PdNiGeSi (space group #31), +1.6% (001) biaxial strain, out-of-plane dimension fixed by CHGNet 0.3.0 (machine-learned potential) → strain-induced change in total energy 6.260 meV per atom, mean biaxial stress (tension positive) 4.079 GPa
ZrTa2Si3 (space group #164) by PBE → density of states within about 0.2 eV of the Fermi energy 0.542 states/eV per atom
RuCu2Al6 (space group #139) by vdW-DF-cx → E_f -0.2 eV atom⁻¹
Si3C2Ge (space group #44), -3% (001) biaxial strain, out-of-plane dimension fixed by LDA → density of states within about 0.2 eV of the Fermi energy 0.124 states/eV per atom
rutile TiO2 (space group P42/mnm) by LDA → lowest ω_opt(Γ) (< 0 if imaginary) 110.4 1/cm, ε∞ (isotropic average) 8.026, long-wavelength refractive index n∞ averaged over polarisation directions 2.833 [observed: electronic permittivity = 7 (rutile, single crystal, direction not clearly stated), refractive index = 2.903 (rutile, at 589 nm, higher of two principal indices)]
AlB2-type lutetium diboride (space group #191), (0001) in-plane biaxial strain of -1% by r2SCAN → atomic volume 11 Å³ per atom [observed: unstrained LuB2 (P6/mmm): volume = 11.26 Å³/atom (diffraction)]
In2GaAs3 (space group #119), (001) in-plane biaxial strain of +3% by PET-OMAD-S (machine-learned potential) → strain-induced change in total energy 9.816 meV per atom, mean biaxial stress (tension positive) 1.959 GPa
Sb2SeTe2, sheet by HSE06@PBE → theoretical E_gap 1.1 eV
IrCu3Al8 (space group #5) by MACE-MPA-0 (machine-learned potential) → E_f -0.3 eV atom⁻¹
Fe4SbP (space group #99) by PW91 → density of states within about 0.4 eV of the Fermi energy 0.948 states/eV per atom, highest spin moment of any atom 2.408 μB
grattarolaite (Fe3PO7) by PBEsol → magnetization M 1.4 μB per atom
ZrTiO4 (zirconium titanate) (space group #8), +1.6% uniaxial strain parallel to [010] by PBEsol → atomic volume 13 Å³ per atom
Ga2Al3NP4 (space group Cm), -1.5% biaxial strain in the (100) plane by PBEsol → unit-cell edge length a 12.31 Å, cell parameter along the b axis 3.650 Å, lattice parameter c 8.968 Å, crystallographic density Dx 3.389 g/cm3, average nearest-neighbour interatomic distance 2.172 Å, shortest N nearest-neighbour distance 1.915 Å
Ni3Cu4 (space group #139) by LDA → density of states within about 0.2 eV of the Fermi energy 0.897 states/eV per atom, spin polarisation of the electronic states near the Fermi level -40.16 %, highest spin moment of any atom 0.408 μB
Li2ClBr (space group #166), +0.75% [1-100]/[0001] shear strain by LDA → strain-induced change in total energy 0.075 meV per atom, τ_shear 0.185 GPa
CuF2 (cupric fluoride) (space group #61), +0.5% uniaxial strain parallel to [100] by LDA+U → magnetization M 0.0 μB per atom
Ta5TiC6 (space group #12) by PBEsol → unit-cell edge length a 13.62 Å, cell parameter along the b axis 3.129 Å, lattice parameter c 6.256 Å, crystallographic density Dx 13.11 g/cm3, average nearest-neighbour interatomic distance 2.193 Å, lattice parameter β (conventional cell) 103.3 °
SnCdSeTe (space group P4mm) by PBEsol → theoretical E_gap 0.0 eV
CdZn2Te3 (space group #186) by PBE → theoretical E_gap 0.9 eV
MnB2 (space group P6/mmm), -0.8% biaxial strain in the (0001) plane by LDA → magnetization M 0.0 μB per atom [observed: unstrained MnB2 (AlB2 type, P6/mmm): saturation moment per atom = 0.0833 μB (bulk magnetic measurements)]
hcp osmium by PBE → in-plane ρ0 × λ (⊥ c) 6.487 10⁻¹⁶ Ω m², ρλ along the c-axis 4.383 10⁻¹⁶ Ω m²
MgGeN2 (space group P3m1) by GW (G0W0 from PBE) → theoretical E_gap 1.0 eV [observed: MgGeN2 (Pna21): band gap = 4.28 eV (film, optical transmittance)]
cubic PTO (space group #221), Pmmm initial structure by MACE-MPA-0+D3(BJ) (machine-learned potential) → E_f -2.5 eV atom⁻¹ [observed: PbTiO3 (macedonite, P4mm): formation enthalpy = -1198.7 kJ/mol (298.15 K)]
Pb2Sn2SeTe3 (space group #47) by PBEsol → atomic volume 31 Å³ per atom
AlInN2 (space group R-3m), +2.25% uniaxial strain along [0001], other dimensions held by HSE06@PBE → theoretical lowest direct bandgap 3.353 eV [observed: Al0.5In0.5N (alloy, wurtzite, P63mc): optical gap = 2.56 eV (film, sputtered on sapphire, degenerate n-type 10^20-10^21 cm-3, Burstein-Moss shifted)]
TiTaWN3 (space group #6) by rev-vdW-DF2 → density of states within about 0.4 eV of the Fermi energy 0.202 states/eV per atom
Cu2HgPbTe4 (space group #121) by PET-MAD-S 1.6 (machine-learned potential) (remark: without LO-TO splitting) → ω_max(Γ) 169 1/cm
Zn7S4Se3 (space group #160), R3m ordering, 14% unlike pairs by PBE0 (remark: doubtful: it includes the strain energy of another functional's geometry) → energy measured from that of the R3m ordering with an unlike-pair fraction of 29% -0.150 meV per atom
SiC (silicon carbide) (space group #6) by PBEsol → atomic volume 11 Å³ per atom [observed: SiC (24-layer polytype, R3m): volume = 10.37 Å³/atom (diffraction)]
SiWO4 (space group #65) by r2SCAN+D3(BJ) → E_f -2.4 eV atom⁻¹
CrP2 (chromium diphosphide) (space group #191) by PBEsol (remark: not the ground state) → elastic stiffness coefficient c33 117.0 GPa, elastic stiffness coefficient c44 -72.50 GPa, highest spin moment of any atom 1.997 μB, orientationally averaged unscreened plasma frequency 7.803 eV, ħω_p,ab 7.518 eV, intraband plasma frequency ωp (E ∥ c) 8.343 eV
TaCo2 (space group #227) by LDA (VWN) → density of states within about 0.2 eV of the Fermi energy 1.544 states/eV per atom, highest spin moment of any atom 0.000 μB